DFT results

| Formula | Symmetry | System | experimental value | Method | Remark | Result |
|---|---|---|---|---|---|---|
| GaInO₆Sc₂ | #146 | - | - | optB88-vdW | - | mean electron effective mass 0.43 electron masses |
| Cu₄RbS₃ | #123 | - | - | PBE | doubtful | density of states within about 0.4 eV of the Fermi level 0.445 states/eV per atom |
| polar orthorhombic O₂Zr | - | - | volume = 11.28 Å³/atom (diffraction) | MACE-MPA-0+D3(BJ) (machine-learned potential) | - | volume 11.6 Å³ per atom |
| MgZnO2 | Cm | Al substituting for Zn (site 2 of 3), 1 in 9 | MgZnO2 (alloy, P63mc): band gap = 4.5 eV (film) | PBEsol | - | theoretical widest gap near the Fermi level 1.914 eV; theoretical gap between filled and empty levels 0.000 eV |
| GaInN₁₂Sc₄Y₆ | #12 | - | - | rev-vdW-DF2 | doubtful: it includes the strain energy of another functional's geometry | formation energy -1.58 eV per atom |
| Pb₂SeSnTe₂(1 0 0) surface | #44 | 8.9 Å film | - | revTPSS | - | electron affinity 3.80 eV |
| Cs₂CuNbSe₄(1 0 0) surface | #70 | 7.2 Å film | - | PBEsol | - | theoretical band gap 0.00 eV |
| LaPd₂Sb₂ | #129 | - | - | r2SCAN+rVV10 | - | density of states within about 0.4 eV of the Fermi level 0.366 states/eV per atom |
| θ-NTa | - | - | a = 2.936, c = 2.885 Å (B_h); NTa (ε, hexagonal, P-62m): density = 14.3 g/cm³ | PBEsol | - | lattice constant a 2.924 Å; lattice constant c 2.871 Å; density 15.23 g/cm³; mean distance to the nearest neighbour 2.216 Å; shortest distance between two atoms 2.216 Å |
| MnReS₄ | #2 | free-standing 2D crystal, 2 layers | - | vdW-DF-C09 | doubtful | electron affinity 4.98 eV |
| Sc3In2N5 | C2/m | neutral In vacancy, 30-atom cell, from the pure elements | - | PW91 | doubtful: it includes the strain energy of another functional's geometry | formation energy 4.05 eV |
| MoTaW(1 0 0) surface | #107 | 6.4 Å film | - | r2SCAN+rVV10 | - | density of states within about 0.2 eV of the Fermi level 0.717 states/eV per atom |
| Al₂CoCu(1 1 0) surface | #123 | 6.1 Å film | - | PBEsol | - | mean distance to the nearest neighbour 2.456 Å; distance between the film's outermost nuclei 4.203 Å; shortest distance between two atoms 2.379 Å |
| Ag₄LiMg₃ | #229 | Al incorporated on the Li sublattice, 1 in 4 | - | r²SCAN | doubtful: it includes the strain energy of another functional's geometry | substitution energy 0.04 eV |
| luzonite-type In₀.₂₅Ga₀.₇₅As | - | - | - | PBEsol | - | theoretical gap between filled and empty levels 0.082 eV |
| Mo₂P₄TaW | #38 | neutral vacant Mo site (site 1 of 2), 24-atom cell | - | r²SCAN | - | density of states within about 0.4 eV of the Fermi level 0.327 states/eV per atom |